Computed values

Q: What does PBE+U give for MgMoO4 (Cmcm)?
A: The calculated lowest direct bandgap is 3.910 eV.
Experiment gives MgMoO4 (C2/m) an optical gap of 4.97 eV (the energy at which the edge's Urbach tails converge, from 100 to 500 K, by optical absorption, on a single crystal).

Task: estimate the PBEsol result for ScTaIn2As2 (F222).
Answer: maximum first-shell bond length around arsenic 3.078 Å

Task: estimate the LDA (VWN) result for hcp yttrium (P63/mmc) (+1.5% strain along [11-20], no Poisson relaxation).
Answer: calculated VBM–CBM gap 0.00 eV
Experimentally, unstrained Y (α, P63/mmc) has a band gap of 0 eV (a metal, no gap).

Task: estimate the r2SCAN result for MoPb2 (P6222).
Answer: mean atomic volume 22.1 Å^3/atom

Q: What does TASK give for GaAl2As3 (I-4m2)?
A: The hole eff. mass (directional harmonic avg.) is 0.252 m₀.

Task: estimate the PBE result for Cs2ZrBrI5 (I4mm).
Answer: mean atomic volume 47.1 Å^3/atom

Task: estimate the PBE result for Mg2Zn5S6Se (R3m).
Answer: hole eff. mass (directional harmonic avg.) 0.636 m₀

Q: What does PBEsol give for CoAg2Al3 (P3m1)?
A: The magnetic moment per atom is 0.08 μB per atom.

Task: estimate the TPSS result for WReS2Se2 (P3m1) (remark: doubtful: it includes the strain energy of another functional's geometry).
Answer: formation energy from the elements -0.39 eV/atom

Q: What does PBEsol give for Zr2CSn MAX phase (P63/mmc) (-0.75% biaxial strain in the (0001) plane)?
A: The near-Fermi-level density of states (DOS, window half-width ≈ 0.2 eV) is 0.402 states/eV per atom, the E(ε) − E(0) is 1.470 meV per atom and the average in-plane stress (tensile positive) is -1.730 GPa.

Q: What does LDA give for zinc-blende SnGe?
A: The mean atomic volume is 27.2 Å^3/atom.

Q: What does PBE+D3(BJ) give for WMoN2Br2 (P-6m2) (at 20 GPa)?
A: The mean atomic volume is 12.7 Å^3/atom.

Q: What does PBEsol give for MgCaAl4O8 (F-43m)?
A: The theoretical density is 3.498 g/cm3, the nearest-neighbor distance averaged over all atoms is 1.948 Å, the cell parameter a is 8.292 Å and the Ca-site bond length averaged over the 4 nearest neighbours is 2.082 Å.

Task: estimate the LDA result for an atomically thin sheet of PbZrBr6 (in-plane εxx = εyy = -3%).
Answer: calculated lowest direct bandgap 2.496 eV

Q: What does r²SCAN+rVV10 give for WMo3Se8 (Pmm2) ((010) in-plane biaxial strain of +0.75%) (remark: doubtful)?
A: The effective mass of electrons is 0.90 m₀.

Q: What does HSE06 give for Bi2ScAlO6 (P4/mmm)?
A: The calculated lowest direct bandgap is 2.164 eV.

Task: estimate the r²SCAN+D3(BJ)-ATM result for KNbO3 (C2/m).
Answer: formation energy from the elements -2.69 eV/atom
In the lab, KNbO3 (orthorhombic perovskite, Amm2) shows a formation enthalpy of -1336 kJ/mol (powder, 298 K, oxide melt solution calorimetry with thermochemical cycle).

Q: What does PET-OMAD-S (machine-learned potential) give for trigonal magnesium antimonide (remark: without LO-TO splitting)?
A: The maximum zone-center phonon frequency (no LO-TO splitting) is 243 cm-1.

Q: What does PBE give for GaAl3N4 (Pm) (under uniaxial strain of -3% in the [100] direction)?
A: The hole eff. mass (directional harmonic avg.) is 0.645 m₀, the E(ε) − E(0) is 10.02 meV per atom and the σ (uniaxial, tension positive) is -9.421 GPa.

Task: estimate the PBE result for Ba2CrVS6 (P-3m1) (on the lattice of Ba2TiVS6).
Answer: calculated VBM–CBM gap 0.00 eV

Task: estimate the PBEsol result for GaAlPAs (Pmm2) ((001) in-plane biaxial strain of -0.5%).
Answer: mean atomic volume 21.4 Å^3/atom

Task: estimate the HSE06@PBE result for Ga3AlO6 (Cm) (+3% biaxial strain in the (001) plane).
Answer: calculated VBM–CBM gap 3.71 eV
In experiments on Al0.5Ga1.5O3 (alloy, monoclinic beta, C2/m), the band gap is 5.15 eV (film, XPS energy loss onset).

Q: What does RPBE give for CsLiMoSe4 (F-43m)?
A: The effective mass of electrons is 3.26 m₀.

Task: estimate the PBEsol result for Li2CuAs (Fm-3m).
Answer: theoretical density 4.855 g/cm3, nearest-neighbor distance averaged over all atoms 2.567 Å, cell parameter a 5.929 Å and As-site bond length averaged over the 8 nearest neighbours 2.567 Å